Cs2SeI4 (I4/mmm) by LDA => calculated minimum direct energy gap 1.432 eV
trigonal barium hafnium lead oxide (Ba3Hf2PbO9) (P-3m1) by LDA => calculated band gap 3.02 eV
orthorhombic indium gallium aluminum arsenide (InGaAlAs3) (Pmm2) by GGA-PBEsol (remark: without LO-TO splitting) => highest-frequency Γ mode without LO–TO splitting 359 cm⁻¹
tetragonal intermetallic W5Mo (P4/mmm), lattice fixed to that of Nb5Mo by r²SCAN (remark: without LO-TO splitting) => highest-frequency Γ mode without LO–TO splitting 208 cm⁻¹
orthorhombic Pb3STeSe (Cmcm) by HSE => V/N 30.3 Å³/atom
CaMnCr4Se8 (F-43m), +0.5% uniaxial strain along [111] by GGA-PBEsol (remark: without LO-TO splitting) => highest-frequency Γ mode without LO–TO splitting 287 cm⁻¹
orthorhombic intermetallic RhPtZnSn (Pmmm) by MS0 => formation energy -0.48 eV/atom
tetragonal ordered Zr0.5Hf0.5Ga3 (P4/mmm) by PET-OMat-S (machine-learned potential) => formation energy -0.41 eV/atom
monoclinic ordered BaLaAgSe0.5S2.5 (Cm) by WC => directionally averaged hole effective mass (harmonic mean) 0.582 m_0
rhombohedral ordered Ge0.1Si0.9 (R3m) by r²SCAN => directionally averaged hole effective mass (harmonic mean) 0.209 m_0
rhombohedral titanium aluminum hydride (TiAlH6) (R-3) by PET-OMat-S (machine-learned potential) (remark: doubtful: it relaxed to a cell whose proportions differ from the given one's by over 8%) => elastic stiffness c44 36.86 GPa, Poisson's ratio from the Hill-averaged bulk and shear moduli 0.269, polycrystalline P-wave velocity 5.491 km/s, shear sound speed (polycrystalline) 3.085 km/s, Θ_D (elastic) 498.3 K
Fr2KI3 (P-3m1) by HSEsol => calculated band gap 4.38 eV
trigonal RbMgSbI6 (P312) by r²SCAN => V/N 46.3 Å³/atom
tetragonal intermetallic MnFeZn4 (P4/mmm), +1.6% axial strain in the [100] direction by r²SCAN => lowest optical-branch frequency at the BZ center (negative for an imaginary mode) 87.05 cm⁻¹
Ba2RuBO6 (Fm-3m) by HSE (remark: not the ground state) => formation energy -1.57 eV/atom
CdHgZn4Te6 (P3m1) by LDA => CBM effective mass 0.05 m_0
tetragonal ordered Mg0.2Cd0.8O (I-4) by MACE-MPA-0 (machine-learned potential) => V/N 15.9 Å³/atom
trigonal copper thorium antimonide (Cu2ThSb2) (P-3m1) by r²SCAN (remark: without LO-TO splitting) => highest-frequency Γ mode without LO–TO splitting 200 cm⁻¹
trigonal La2CN2O2 (P-3m1) by LDA => calculated band gap 3.58 eV
TaNb3AsBi3 (Pmm2), +2.4% uniaxial strain along [010] by HISS => calculated band gap 0.00 eV
3R-CuAlO2, +2% axial strain in the [0001] direction by rigid-ion Morse (force field) => V/N 10.0 Å³/atom [lab value: unstrained CuAlO2 (R-3m): volume = 10.04 Å³/atom (diffraction)]
Mg4ZnCdSe6 (P1) by GGA-PBEsol => relative permittivity ε_r (electronic contribution, averaged over directions) 5.498, static refractive index n(0) averaged over directions 2.345
tetragonal intermetallic Sc2CuGa (P4/mmm) by SG4 => calculated band gap 0.00 eV
orthorhombic intermetallic Mo4Rh3Pt (Cmm2) by r²SCAN => DOS near E_F (about ±0.2 eV) 0.606 states/eV per atom